Crystal & Symmetry & Case & observed & Functional & Calculated band gap [eV] \\
\hline
Mg3Cd4S5Se2 & R3m, rhombohedral & - & - & r2SCAN0+SOC & 3.49 \\
HfAu5Al4 & P4/mmm, tetragonal & - & - & HSE06 hybrid DFT & 0.00 \\
MgZnGeSe2S2 & C2, monoclinic & - & - & DD-PBE0 & 2.89 \\
Ca3N2 & P-3m1, trigonal & - & Ca3N2 (α, anti-bixbyite, Ia-3): band gap 1.55 eV & optB86b-vdW & 1.77 \\
MgPb2ZnTe4 & R3m & on the lattice of MgHg2ZnTe4 & - & PBE0 & 1.55 \\
α-quartz SiO2 & P3_221, trigonal & - & band gap 9.0 eV (quartz, approximate) & RS-DDH & 10.10 \\
CoGe2 & Cmce, orthorhombic & +1.8% shear strain between [001] and [100] & unstrained CoGe2 (phase not stated): band gap 0 eV (metallic, no gap) & HSE06 hybrid DFT & 0.00 \\
Sr2Ag2AsPO8 & Amm2, orthorhombic & +2% uniaxial strain along [010] & - & vdW-DF-cx & 1.65 \\
BiSeCl & P6_3mc, hexagonal & - & - & GW (G0W0@PBEsol) & 1.86 \\
SnGe3S4 & Pm, monoclinic & -2.4% biaxial strain in the (001) plane & Ge0.75Sn0.25S (Pnma): band gap 1.4 eV (nanostructure, diffuse reflectance) & HSE06 hybrid DFT & 0.99 \\
Ir3Li & P4/mmm, tetragonal & - & - & HSE06 hybrid DFT & 0.00 \\
Ti3Ir2Si3 & P-62m, hexagonal & - & - & DFT (PBEsol) & 0.00 \\
Cd4S3Se & Amm2, orthorhombic & - & - & DFT (PBEsol) & 0.77 \\
In3Al2AsSb4 & R3m, rhombohedral & -1% biaxial strain in the (0001) plane & - & HSE06 hybrid DFT & 0.34 \\
Ga2TeS & P63mc & at 2 GPa & - & DD-r2SCANH & 1.57 \\
MgLaCuP2 & P3m1 & -2.4% biaxial strain in the (11-20) plane & - & r2SCANh+SOC & 1.17 \\